{"formula": "Ca2OTe", "sg": "P4/nmm", "xc": "revPBE0", "calculated min. direct gap [eV]": 3.535}
{"formula": "CaAg2Se2", "sg": "P-3m1", "xc": "HSE06 hybrid DFT", "calculated min. direct gap [eV]": 1.529}
{"formula": "S", "sg": "Cmcm", "xc": "GLLB-SC", "calculated min. direct gap [eV]": 2.441}
{"formula": "ferroelectric LiNbO3", "case": "shear strain of +2.4% between the [0001] and [1-100] directions", "xc": "HSE06 hybrid DFT", "calculated min. direct gap [eV]": 5.009, "observed": "unstrained LiNbO3 (R3c): smallest direct gap 4.12 eV (optical absorption)"}
{"formula": "M'-LuTaO4", "case": "+2.4% (100) biaxial strain, out-of-plane dimension fixed", "xc": "DD-RSH-CAM", "calculated min. direct gap [eV]": 7.282}
{"formula": "M-YTaO4", "sg": "C2/c", "case": "+1% uniaxial strain along [100]", "xc": "DFT (PBEsol)", "calculated min. direct gap [eV]": 4.196, "observed": "unstrained YTaO4 (C2/c): band gap 5.0 eV (transmittance)"}
{"formula": "beta-GaS", "sg": "P63/mmc", "case": "+2.25% uniaxial strain along [0001]", "xc": "HSE06+D3(BJ)", "calculated min. direct gap [eV]": 2.927, "observed": "unstrained GaS (hexagonal, P63/mmc): smallest direct gap 3.05 eV"}
{"formula": "Ga2AlBN4", "sg": "P-42m", "case": "+1.5% shear strain between [100] and [001]", "xc": "DSH", "calculated min. direct gap [eV]": 4.693}
{"formula": "tetragonal ZrO2", "case": "+1% [100] uniaxial strain", "xc": "DFT (PBEsol)", "calculated min. direct gap [eV]": 4.053, "observed": "ZrO2 (tetragonal, P42/nmc): smallest direct gap 5.87 eV (film, nanostructure, 5 nm layers in Al2O3 nanolaminate, Al2O3 absorption subtracted, optical transmission and reflection)"}
{"formula": "Li2Mg2SbAs", "sg": "P4mm", "xc": "DD-r²SCANH", "calculated min. direct gap [eV]": 1.683}
{"formula": "SnPt3S8", "sg": "C2/m", "xc": "r²SCAN+D3(BJ)", "calculated min. direct gap [eV]": 1.226}
{"formula": "SiN2", "sg": "Pa-3", "case": "+1.5% [110] uniaxial strain", "xc": "DD-RSH-CAM", "calculated min. direct gap [eV]": 8.034}
{"formula": "Pb3Sn2SeTe4", "sg": "R-3m", "case": "-0.8% biaxial strain in the (11-20) plane", "xc": "HSE06 hybrid DFT", "calculated min. direct gap [eV]": 0.632, "strain energy [meV/atom]": 1.196, "mean biaxial stress (tension positive) [GPa]": -0.747}
{"formula": "GaAlB2Sb4", "sg": "Amm2", "xc": "HSE06 hybrid DFT", "calculated min. direct gap [eV]": 0.558}
{"formula": "GeC", "sg": "P-6m2", "case": "biaxially strained by -3% in the (0001) plane", "xc": "HSEsol", "calculated min. direct gap [eV]": 3.041}
{"formula": "Cs2Ca2SbBi", "sg": "P4mm", "xc": "HISS+SOC", "calculated min. direct gap [eV]": 1.725, "reciprocal of the direction-averaged inverse hole effective mass [m_e]": 0.931, "Voigt–Reuss–Hill shear modulus [GPa]": 9.46, "Young's modulus (Voigt–Reuss–Hill average) [GPa]": 24.02, "second-order elastic constant C11 [GPa]": 37.45, "second-order elastic constant C12 [GPa]": 4.77}